First-principles data

At the r2SCAN level, AgAu5Zn [P4/mmm] (remark: metallic, and in good metals electrons carry most of the heat) shows an electronic thermal conductivity by Wiedemann Franz at 300 K of 100 W/(m K), a bulk over shear modulus of 7.28, a longitudinal sound speed of 3.08 km/s, a transverse sound speed of 1.05 km/s, a mean sound speed of 1.20 km/s, a Debye temperature of 136 K and a minimum lattice thermal conductivity of 0.42 W/(m K).
At the r2SCAN level, NbSnTa [I4mm] (remark: metallic, and in good metals electrons carry most of the heat) shows an electronic thermal conductivity by Wiedemann Franz at 300 K of 36 W/(m K), a bulk over shear modulus of 1.92, a longitudinal sound speed of 5.03 km/s, a transverse sound speed of 2.79 km/s, a mean sound speed of 3.10 km/s, a Debye temperature of 346 K and a minimum lattice thermal conductivity of 0.83 W/(m K).
At the r2SCAN level, MnPt [P4/mmm] (remark: metallic, and in good metals electrons carry most of the heat) shows an electronic thermal conductivity by Wiedemann Franz at 300 K (PBEsol) of 67 W/(m K), a bulk over shear modulus of 1.91, a longitudinal sound speed of 4.68 km/s, a transverse sound speed of 2.59 km/s, a mean sound speed of 2.89 km/s, a Debye temperature of 351 K and a minimum lattice thermal conductivity of 0.91 W/(m K).
At the r2SCAN level, Al3LaPt [I4mm] (remark: metallic, and in good metals electrons carry most of the heat) shows an electronic thermal conductivity by Wiedemann Franz at 300 K of 28 W/(m K), a bulk over shear modulus of 1.99, a longitudinal sound speed of 4.92 km/s, a transverse sound speed of 2.70 km/s, a mean sound speed of 3.01 km/s, a Debye temperature of 328 K and a minimum lattice thermal conductivity of 0.77 W/(m K).
Measurements on Pd2SnY (Fm-3m) find a Debye temperature of 210 K (cubic L21 Heusler, ceramic, calorimetric, relaxation calorimetry). At the r2SCAN level, Pd2SnY [Fm-3m] (remark: metallic, and in good metals electrons carry most of the heat) shows an electronic thermal conductivity by Wiedemann Franz at 300 K of 7.3 W/(m K), a bulk over shear modulus of 5.63, a longitudinal sound speed of 4.01 km/s, a transverse sound speed of 1.52 km/s, a mean sound speed of 1.72 km/s, a Debye temperature of 192 K and a minimum lattice thermal conductivity of 0.55 W/(m K).
At the r2SCAN level, SrMgCu2 [R-3m] (remark: metallic, and in good metals electrons carry most of the heat) shows an electronic thermal conductivity by Wiedemann Franz at 300 K of 64 W/(m K), a bulk over shear modulus of 2.41, a longitudinal sound speed of 3.92 km/s, a transverse sound speed of 2.02 km/s, a mean sound speed of 2.27 km/s, a Debye temperature of 238 K and a minimum lattice thermal conductivity of 0.55 W/(m K).
At the r2SCAN level, Al6AuCa [P4/mmm] (remark: metallic, and in good metals electrons carry most of the heat) shows an electronic thermal conductivity by Wiedemann Franz at 300 K of 65 W/(m K), a bulk over shear modulus of 1.73, a longitudinal sound speed of 5.82 km/s, a transverse sound speed of 3.33 km/s, a mean sound speed of 3.70 km/s, a Debye temperature of 407 K and a minimum lattice thermal conductivity of 0.95 W/(m K).
At the r2SCAN level, TiPt5P [P4/mmm] (remark: metallic, and in good metals electrons carry most of the heat) shows an electronic thermal conductivity by Wiedemann Franz at 300 K of 12 W/(m K), a bulk over shear modulus of 3.49, a longitudinal sound speed of 4.49 km/s, a transverse sound speed of 2.04 km/s, a mean sound speed of 2.31 km/s, a Debye temperature of 277 K and a minimum lattice thermal conductivity of 0.78 W/(m K).
At the r2SCAN level, TaNi6In [P4/mmm] (remark: metallic, and in good metals electrons carry most of the heat) shows an electronic thermal conductivity by Wiedemann Franz at 300 K of 54 W/(m K), a bulk over shear modulus of 2.04, a longitudinal sound speed of 5.54 km/s, a transverse sound speed of 3.02 km/s, a mean sound speed of 3.37 km/s, a Debye temperature of 435 K and a minimum lattice thermal conductivity of 1.2 W/(m K).
At the r2SCAN+rVV10 level, CaLaSe2 [P4/mmm] (remark: metallic, and in good metals electrons carry most of the heat) shows an electronic thermal conductivity by Wiedemann Franz at 300 K (r2SCAN) of 40 W/(m K), a bulk over shear modulus of 1.73, a longitudinal sound speed of 4.73 km/s, a transverse sound speed of 2.70 km/s, a mean sound speed of 3.00 km/s, a Debye temperature of 297 K and a minimum lattice thermal conductivity of 0.62 W/(m K).
At the r2SCAN level, ErZnGa [P63mc] (remark: metallic, and in good metals electrons carry most of the heat) shows an electronic thermal conductivity by Wiedemann Franz at 300 K of 43 W/(m K), a bulk over shear modulus of 1.25, a longitudinal sound speed of 4.49 km/s, a transverse sound speed of 2.79 km/s, a mean sound speed of 3.08 km/s, a Debye temperature of 342 K and a minimum lattice thermal conductivity of 0.78 W/(m K).
At the r2SCAN level, NiTi4Zn [P4/mmm] (remark: metallic, and in good metals electrons carry most of the heat) shows an electronic thermal conductivity by Wiedemann Franz at 300 K of 16 W/(m K), a bulk over shear modulus of 2.28, a longitudinal sound speed of 6.10 km/s, a transverse sound speed of 3.21 km/s, a mean sound speed of 3.59 km/s, a Debye temperature of 431 K and a minimum lattice thermal conductivity of 1.1 W/(m K).
According to r2SCAN, Al7Ga6Y4 [Im-3m] (remark: metallic, and in good metals electrons carry most of the heat) has an electronic thermal conductivity by Wiedemann Franz at 300 K of 28 W/(m K), a bulk over shear modulus of 2.23, a longitudinal sound speed of 5.06 km/s, a transverse sound speed of 2.68 km/s, a mean sound speed of 2.99 km/s, a Debye temperature of 334 K and a minimum lattice thermal conductivity of 0.81 W/(m K).
At the r2SCAN level, Al5Ga [Cmmm] (remark: metallic, and in good metals electrons carry most of the heat) shows an electronic thermal conductivity by Wiedemann Franz at 300 K of 220 W/(m K), a bulk over shear modulus of 2.89, a longitudinal sound speed of 6.00 km/s, a transverse sound speed of 2.92 km/s, a mean sound speed of 3.28 km/s, a Debye temperature of 387 K and a minimum lattice thermal conductivity of 1.0 W/(m K).
According to r2SCAN, A15 Nb3Pt [Pm-3n] (remark: metallic, and in good metals electrons carry most of the heat) has an electronic thermal conductivity by Wiedemann Franz at 300 K (PBEsol + spin-orbit coupling) of 2.6 W/(m K), a bulk over shear modulus of 2.46, a longitudinal sound speed of 5.41 km/s, a transverse sound speed of 2.78 km/s, a mean sound speed of 3.11 km/s, a Debye temperature of 358 K and a minimum lattice thermal conductivity of 0.91 W/(m K).
At the r2SCAN level, Zr2Nb2Pd [I4/mmm] (remark: metallic, and in good metals electrons carry most of the heat) shows an electronic thermal conductivity by Wiedemann Franz at 300 K of 25 W/(m K), a bulk over shear modulus of 3.10, a longitudinal sound speed of 5.00 km/s, a transverse sound speed of 2.37 km/s, a mean sound speed of 2.67 km/s, a Debye temperature of 297 K and a minimum lattice thermal conductivity of 0.76 W/(m K).
According to r2SCAN, Y2Rh2In [Immm] (remark: metallic, and in good metals electrons carry most of the heat) has an electronic thermal conductivity by Wiedemann Franz at 300 K of 20 W/(m K), a bulk over shear modulus of 3.22, a longitudinal sound speed of 4.45 km/s, a transverse sound speed of 2.08 km/s, a mean sound speed of 2.35 km/s, a Debye temperature of 252 K and a minimum lattice thermal conductivity of 0.62 W/(m K).
At the r2SCAN level, InPt2SrZn [I-4m2] (remark: metallic, and in good metals electrons carry most of the heat) shows an electronic thermal conductivity by Wiedemann Franz at 300 K of 62 W/(m K), a bulk over shear modulus of 3.91, a longitudinal sound speed of 3.51 km/s, a transverse sound speed of 1.53 km/s, a mean sound speed of 1.73 km/s, a Debye temperature of 186 K and a minimum lattice thermal conductivity of 0.47 W/(m K).
According to r2SCAN, CuInPr [P-62m] (remark: metallic, and in good metals electrons carry most of the heat) has an electronic thermal conductivity by Wiedemann Franz at 300 K of 11 W/(m K), a bulk over shear modulus of 2.36, a longitudinal sound speed of 3.83 km/s, a transverse sound speed of 1.99 km/s, a mean sound speed of 2.23 km/s, a Debye temperature of 234 K and a minimum lattice thermal conductivity of 0.54 W/(m K).
As measured, LaSn3 (Pm-3m) has a Debye temperature of 205 K (calorimetric, experimental value quoted from Bucher et al.). According to r2SCAN, L12 LaSn3 [Pm-3m] (remark: metallic, and in good metals electrons carry most of the heat) has an electronic thermal conductivity by Wiedemann Franz at 300 K of 28 W/(m K), a bulk over shear modulus of 2.43, a longitudinal sound speed of 3.51 km/s, a transverse sound speed of 1.81 km/s, a mean sound speed of 2.03 km/s, a Debye temperature of 200 K and a minimum lattice thermal conductivity of 0.43 W/(m K).
At the r2SCAN level, Ti2N2F [I4/mmm] (remark: metallic, and in good metals electrons carry most of the heat) shows an electronic thermal conductivity by Wiedemann Franz at 300 K of 19 W/(m K), a bulk over shear modulus of 1.83, a longitudinal sound speed of 9.25 km/s, a transverse sound speed of 5.20 km/s, a mean sound speed of 5.79 km/s, a Debye temperature of 787 K and a minimum lattice thermal conductivity of 2.3 W/(m K).
According to r2SCAN+rVV10, SrPd2Bi2 [P21/m] (remark: metallic, and in good metals electrons carry most of the heat) has an electronic thermal conductivity by Wiedemann Franz at 300 K (r2SCAN) of 18 W/(m K), a bulk over shear modulus of 4.51, a longitudinal sound speed of 3.20 km/s, a transverse sound speed of 1.32 km/s, a mean sound speed of 1.50 km/s, a Debye temperature of 152 K and a minimum lattice thermal conductivity of 0.38 W/(m K).
According to r2SCAN, InPRh2 [Pmmn] (remark: metallic, and in good metals electrons carry most of the heat) has an electronic thermal conductivity by Wiedemann Franz at 300 K (PBEsol) of 49 W/(m K), a bulk over shear modulus of 2.35, a longitudinal sound speed of 5.27 km/s, a transverse sound speed of 2.75 km/s, a mean sound speed of 3.08 km/s, a Debye temperature of 361 K and a minimum lattice thermal conductivity of 0.93 W/(m K).
As measured, Ru (P63/mmc) has a longitudinal speed of sound of 6.75 km/s (single crystal). As measured, Ru (hcp, P63/mmc) has a transverse speed of sound of 3740 m/s, or 3.74 km/s. As measured, Ru (hexagonal, P63/mmc) has a Debye temperature of 600 K (approximate). According to r2SCAN, elemental ruthenium [R-3m] (remark: metallic, and in good metals electrons carry most of the heat) has an electronic thermal conductivity by Wiedemann Franz at 300 K of 63 W/(m K), a bulk over shear modulus of 1.69, a longitudinal sound speed of 6.96 km/s, a transverse sound speed of 4.00 km/s, a mean sound speed of 4.45 km/s, a Debye temperature of 555 K and a minimum lattice thermal conductivity of 1.5 W/(m K).
According to r2SCAN, B4NbZr [Immm] (remark: metallic, and in good metals electrons carry most of the heat) has an electronic thermal conductivity by Wiedemann Franz at 300 K of 92 W/(m K), a bulk over shear modulus of 1.19, a longitudinal sound speed of 9.36 km/s, a transverse sound speed of 5.89 km/s, a mean sound speed of 6.48 km/s, a Debye temperature of 904 K and a minimum lattice thermal conductivity of 2.6 W/(m K).
At the r2SCAN level, C2GaHf4Se [P-6m2] (remark: metallic, and in good metals electrons carry most of the heat) shows an electronic thermal conductivity by Wiedemann Franz at 300 K of 39 W/(m K), a bulk over shear modulus of 1.34, a longitudinal sound speed of 5.24 km/s, a transverse sound speed of 3.20 km/s, a mean sound speed of 3.54 km/s, a Debye temperature of 418 K and a minimum lattice thermal conductivity of 1.0 W/(m K).
At the r2SCAN level, GaAl2C [P63/mmc] (remark: metallic, and in good metals electrons carry most of the heat) shows an electronic thermal conductivity by Wiedemann Franz at 300 K of 39 W/(m K), a bulk over shear modulus of 1.97, a longitudinal sound speed of 6.76 km/s, a transverse sound speed of 3.72 km/s, a mean sound speed of 4.15 km/s, a Debye temperature of 521 K and a minimum lattice thermal conductivity of 1.4 W/(m K).
At the r2SCAN level, AlNi3Pt4 [I4/mmm] (remark: metallic, and in good metals electrons carry most of the heat) shows an electronic thermal conductivity by Wiedemann Franz at 300 K (PBEsol) of 43 W/(m K), a bulk over shear modulus of 2.42, a longitudinal sound speed of 4.75 km/s, a transverse sound speed of 2.45 km/s, a mean sound speed of 2.74 km/s, a Debye temperature of 344 K and a minimum lattice thermal conductivity of 0.95 W/(m K).
At the r2SCAN level, HfIrCu [Cmcm] (remark: metallic, and in good metals electrons carry most of the heat) shows an electronic thermal conductivity by Wiedemann Franz at 300 K of 31 W/(m K), a bulk over shear modulus of 2.88, a longitudinal sound speed of 4.38 km/s, a transverse sound speed of 2.13 km/s, a mean sound speed of 2.40 km/s, a Debye temperature of 283 K and a minimum lattice thermal conductivity of 0.76 W/(m K).
According to r2SCAN+rVV10, La3SnO [Pm-3m] (remark: metallic, and in good metals electrons carry most of the heat) has an electronic thermal conductivity by Wiedemann Franz at 300 K (r2SCAN) of 17 W/(m K), a bulk over shear modulus of 2.00, a longitudinal sound speed of 4.25 km/s, a transverse sound speed of 2.32 km/s, a mean sound speed of 2.59 km/s, a Debye temperature of 262 K and a minimum lattice thermal conductivity of 0.57 W/(m K).
At the r2SCAN level, AuMgSi2Sr [I-4m2] (remark: metallic, and in good metals electrons carry most of the heat) shows an electronic thermal conductivity by Wiedemann Franz at 300 K of 54 W/(m K), a bulk over shear modulus of 1.43, a longitudinal sound speed of 4.93 km/s, a transverse sound speed of 2.96 km/s, a mean sound speed of 3.28 km/s, a Debye temperature of 357 K and a minimum lattice thermal conductivity of 0.81 W/(m K).
According to r2SCAN, BaRh2Sn2 [I4/mmm] (remark: metallic, and in good metals electrons carry most of the heat) has an electronic thermal conductivity by Wiedemann Franz at 300 K of 31 W/(m K), a bulk over shear modulus of 1.95, a longitudinal sound speed of 3.75 km/s, a transverse sound speed of 2.07 km/s, a mean sound speed of 2.31 km/s, a Debye temperature of 237 K and a minimum lattice thermal conductivity of 0.52 W/(m K).